Formula, Symmetry, Theory, Remark, Result, measured
YGa, Cmcm, HSE06+D3, -, magnetic moment 0.09 μ_B/atom, -
Fe3Al, Fm-3m, MS2, -, rigidity modulus μ of the isotropic aggregate 115 GPa; E_iso 284 GPa; isotropic Poisson's ratio 0.235; C11 258 GPa; C12 139 GPa; C13 139 GPa, "Young's modulus 141 GPa, C11 179 GPa (sound velocities), C12 130.61 GPa (DO3)"
rhombohedral NaLuS₂, "R-3m, rhombohedral", PBEsol, -, unit-cell parameter a 3.855 angstrom; lattice constant c 19.768 angstrom, a = 3.891 Å (X-ray diffraction)
cubic YbCd₆, "I23, cubic", r2SCAN+rVV10, -, formation enthalpy -0.23 eV per atom, -
cotunnite-type SrH₂, "Pnma, orthorhombic", OFR2, -, atomic volume 14.4 Å3/atom, "volume 14.93 Å³/atom (293 K, diffraction)"
Cs2CdSn3Se8, P212121, r2SCAN0, -, unit-cell parameter a 8.028 angstrom; lattice parameter b 13.186 angstrom; lattice constant c 18.660 angstrom, "a = 7.934, b = 12.734, c = 18.539 Å (293 K, diffraction, on the paper's own axes)"
tetragonal LiYF₄, "I4₁/a, tetragonal", PBE, -, atomic volume 12.3 Å3/atom, volume 11.93 Å³/atom (diffraction)
orthorhombic KClO₄, "Pnma, orthorhombic", r2SCAN0, -, calculated bandgap 9.46 eV, band gap 6.0 eV (approximate value)
Ti₃SiC₂ MAX phase, -, vdW-DF2, -, magnetic moment 0.00 μ_B/atom, -
monoclinic KCu₄AsS₄, "P2₁, monoclinic", revPBE, it relaxed far from the starting structure, formation enthalpy -0.34 eV per atom, -
B2 YIr, Pm-3m, rVV10, -, formation enthalpy -0.85 eV per atom, "formation enthalpy -132 kJ/mol (powder, direct synthesis calorimetry at 1473 K)"
monoclinic LaVO₄, "P2₁/c, monoclinic", BLYP, -, highest zone-centre mode frequency (LO/TO splitting included) 887 cm-1, -
1T-HfTe2, P-3m1, LAK, -, formation enthalpy -0.87 eV per atom, -
half-Heusler HfNiSn, "F-43m, cubic", r2SCAN+D4, -, unit-cell parameter a 6.064 angstrom, a = 6.076 Å (laboratory powder XRD)
Gd3Ga5O12, Ia-3d, r2SCAN+rVV10, -, Gd spin magnetic moment ms 6.88 μB, -
cubic LiBaF₃, "Pm-3m, cubic", BLYP, "of the electrons alone, at long wavelengths", optical refractive index 1.58; Δn 0.000, refractive index 1.544 (at 632.8 nm)
orthorhombic K₂SO₄, "Pnma, orthorhombic", SCAN, -, calculated bandgap 6.33 eV, -
gamma-InSe, R3m, HSE06, -, atomic volume 32.4 Å3/atom, -
hexagonal close-packed Tm, -, vdW-DF2, 4f moments left out, magnetic moment 0.00 μ_B/atom, saturation moment per atom 7 μB (extrapolated to 0 K)
rhombohedral Sb₂Te₃, -, RPBE, it relaxed far from the starting structure; the highest of several in any direction, longitudinal-optical (LO) phonon frequency at the Brillouin zone center 156 cm-1, -
monoclinic WO2, P21/c, "r2SCAN, corrected for spin-orbit coupling", -, formation enthalpy -2.08 eV per atom, formation enthalpy -570 kJ/mol (298 K)
monoclinic BiMnO₃, "C2/c, monoclinic", rev-vdW-DF2, -, magnetic moment 0.80 μ_B/atom, "saturation moment per atom 0.72 μB (monoclinic distorted perovskite, ceramic, 5 K, magnetometry)"
long-period superstructure ε-Cu₃Sn, -, r2SCAN0, -, unit-cell parameter a 5.353 angstrom; lattice parameter b 48.360 angstrom; lattice constant c 4.333 angstrom, "a = 5.521, b = 47.781, c = 4.334 Å (293 K, diffraction, on the paper's own axes)"
orthorhombic CsGeB₃O₇, "Pna2₁, orthorhombic", HSE06+D3, -, calculated direct gap Eg^dir 6.82 eV, band gap 5.76 eV
V₂GeC MAX phase, -, PBEsol, "the same as without the splitting, since it is a metal in PBEsol", highest zone-centre mode frequency (LO/TO splitting included) 700 cm-1, -
CuFeS2, I-42d, B3LYP, -, formation enthalpy -0.63 eV per atom, formation enthalpy -45.5 kcal/mol (298 K)
tetragonal EuIrGe₃, "I4mm, tetragonal", LAK, -, atomic volume 20.3 Å3/atom, -
CdCl2-type NiCl₂, "R-3m, rhombohedral", r2SCAN+D3, -, unit-cell parameter a 3.452 angstrom; lattice constant c 17.197 angstrom, a = 3.483 Å (CdCl2 type)
1T-VCl₂, -, HSEsol, in its own antiferromagnetic order, magnetic moment 0.00 μ_B/atom, -
tetragonal UB₄, "P4/mbm, tetragonal", revPBE, in its own antiferromagnetic order, magnetic moment 0.00 μ_B/atom, -
orthorhombic CsVO₃, "Pbcm, orthorhombic", PBE, it relaxed far from the starting structure, atomic volume 22.9 Å3/atom, volume 19.11 Å³/atom (diffraction)
Na3WO4Cl, P4/nmm, HSE06+D3, -, atomic volume 15.9 Å3/atom, "volume 16.83 Å³/atom (293 K, diffraction)"